DFT results

At the DFT (r2SCAN) level, WNb<sub>2</sub>Ta<sub>3</sub> (Cmmm) shows a frequency of the lowest Γ-point optical mode (negative values denote imaginary frequencies) of 103.1 cm⁻¹.
According to optB88-vdW, fluorite-type NiSi<sub>2</sub> (+4.5% shear strain between [110] and [001]) has a frequency of the lowest Γ-point optical mode (negative values denote imaginary frequencies) of 266.0 cm⁻¹.
According to optB88-vdW, GaNi<sub>3</sub>Ba<sub>2</sub> (Pmm2) has a N(E) within ~0.2 eV of E<sub>F</sub> of 0.837 states/eV per atom.
At the DFT (r2SCAN) level, LuCoPO (P4/nmm) (-0.75% biaxial strain in the (001) plane) (remark: without LO-TO splitting) shows a highest optical phonon frequency at Γ of 584 cm⁻¹.
According to MS-PBEl, Cu<sub>3</sub>Mg<sub>3</sub>S<sub>4</sub>Te<sub>2</sub> (P3m1) (at 2 GPa) has a computed bandgap of 0.00 eV.
According to PET-OMat-S (machine-learned potential), B<sub>2</sub>PAs (Pmc2<sub>1</sub>) (+1.2% biaxial strain in the (001) plane) has a frequency of the lowest Γ-point optical mode (negative values denote imaginary frequencies) of 137.8 cm⁻¹.
According to HSE12s, Ti3CN2 (Immm) has a computed bandgap of 0.00 eV.
At the DFT-PBEsol level, ordered Ba<sub>0.5</sub>Sr<sub>0.5</sub>Te (R-3m) shows an enthalpy of formation of -1.76 eV per atom.
According to DFT (r2SCAN), Cs2ZrBr5Cl (Cm) has an enthalpy of formation of -2.08 eV per atom.
According to Hartree-Fock, ε-InSe (P-6m2) (+2.4% uniaxial strain along [0001]) has a computed E<sub>g</sub> (direct) of 7.056 eV. Measurements on unstrained InSe (P-6m2) find a band gap of 1.31 eV (4 K, near-band-edge photoluminescence peak).
At the DD-r2SCANH level, BiLaO<sub>4</sub> (C2/c) shows a computed E<sub>g</sub> (direct) of 3.028 eV.
According to HSE12, GaCuTi<sub>4</sub>C<sub>2</sub> (P-6m2) has a computed bandgap of 0.00 eV.